## KAuSe2 (P4/mbm)
HISS results
cell volume per atom: 28 Å^3/atom
expt.: volume 27.16 Å³/atom (diffraction)

## Ag1 Al2 Cu1 O4 (P-6m2), -1% biaxial strain in the (0001) plane
rMS-RPBEl results
cell volume per atom: 11 Å^3/atom

## sodium hexachloroplumbate(IV) (Na₂PbCl₆) (P-3m1)
DFT-PBEsol results
remark: doubtful: two programs disagree under PBEsol
cell volume per atom: 32 Å^3/atom

## Au2 Rb1 Sb1 Se4 (I222), at 1.5 GPa
PET-OMat-S (machine-learned potential) results
cell volume per atom: 31 Å^3/atom

## Ni2AuCd (P4/mmm), +1% uniaxial strain along [100]
r²SCAN+SOC results
cell volume per atom: 14 Å^3/atom

## TaIr2Ga (I4/mmm)
hybrid DFT (HSE06) results
cell volume per atom: 15 Å^3/atom

## Zr2PbGeS6Se2 (Cm), at 3 GPa
rVV10 results
cell volume per atom: 22 Å^3/atom

## ordered NbAs₀.₁₂₅P₀.₈₇₅ (Cmm2), at 6 GPa
SevenNet-0 (machine-learned potential) results
cell volume per atom: 16 Å^3/atom